Calculated properties

[DFT-r2SCAN] Ti3CuAl2 (P2/m), Co substituting for Cu, 1 in 4: substitution energy = 0.0 eV
[PET-OMat-S (machine-learned potential)] TiCo8 (I4/mmm) (remark: without LO-TO splitting): highest zone-center phonon = 251 cm⁻¹
[DFT-PBEsol] Mg5CuNi2O8 (P4/mmm), neutral Mg vacancy (site 1 of 2), 32-atom cell, from the pure elements (remark: doubtful): formation energy = 4.6 eV
[DFT-r2SCAN] MgLa2HfO6 (R-3), (11-20) surface, 8.6 Å film (remark: doubtful: the reference from which the result counts may be unsound): surface energy = 1.2 J/m²
[SOGGA] Pd8Cu2In (C2/m): computed band gap = 0.0 eV
[DFT (LDA)] TaIr5(010) surface (Cmmm), 5.8 Å film: density of states within about 0.2 eV of the Fermi level = 0.915 states/eV per atom
[DFT-PBEsol] Hf3GaC (Cmcm), neutral Hf-on-Ga antisite, 30-atom cell, from the pure elements: formation energy = 2.6 eV
[DFT-r2SCAN] Y4Pd2Ag (R-3m): lattice constant a = 4.973 Å, lattice constant c = 24.14 Å, density = 6.518 g/cm³, mean distance to the nearest neighbour = 2.988 Å, shortest distance between two atoms = 2.955 Å
[vdW-DF3-opt2] Ag2HgSI2 (Cmc21) (remark: doubtful: it includes the strain energy of another functional's geometry): formation energy = -0.4 eV per atom
[DFT-PBEsol] LuFe4Ge2 (P4_2/mnm): density of states within about 0.4 eV of the Fermi level = 0.883 states/eV per atom, spin polarisation near the Fermi level = -12.48 %, largest spin moment on one atom = 0.993 μB; vs measured: ordered moment 0.44 μB (for Fe, in the low-temperature orthorhombic phase, by neutron diffraction)
[WC] Sc6RhTe2 (P31m), neutral Sc-on-Te antisite, 27-atom cell: density of states within about 0.4 eV of the Fermi level = 1.044 states/eV per atom
[DFT-PBEsol] Nb6VPt (I4/mmm), neutral Nb-on-Pt antisite, 32-atom cell, from the pure elements: formation energy = 1.1 eV
[DFT-PBEsol] Hf5NbRh4(110) surface (P4/mmm), 7.0 Å film (remark: doubtful): density of states within about 0.2 eV of the Fermi level = 0.915 states/eV per atom
[DFT-r2SCAN] MgY2Sc, (110) film, about 7 Å thick, with Al for the outermost Mg: work function = 3.0 eV
[vdW-DF3-opt1] In5Ga3Se7S (P1), neutral Se self-interstitial, 32-atom cell: computed widest gap near the Fermi level = 0.430 eV, computed gap between filled and empty levels = 0.430 eV
[BEEF-vdW] LaCuIrGe2 (I-4m2), (100) surface, 8.3 Å film: work function = 3.8 eV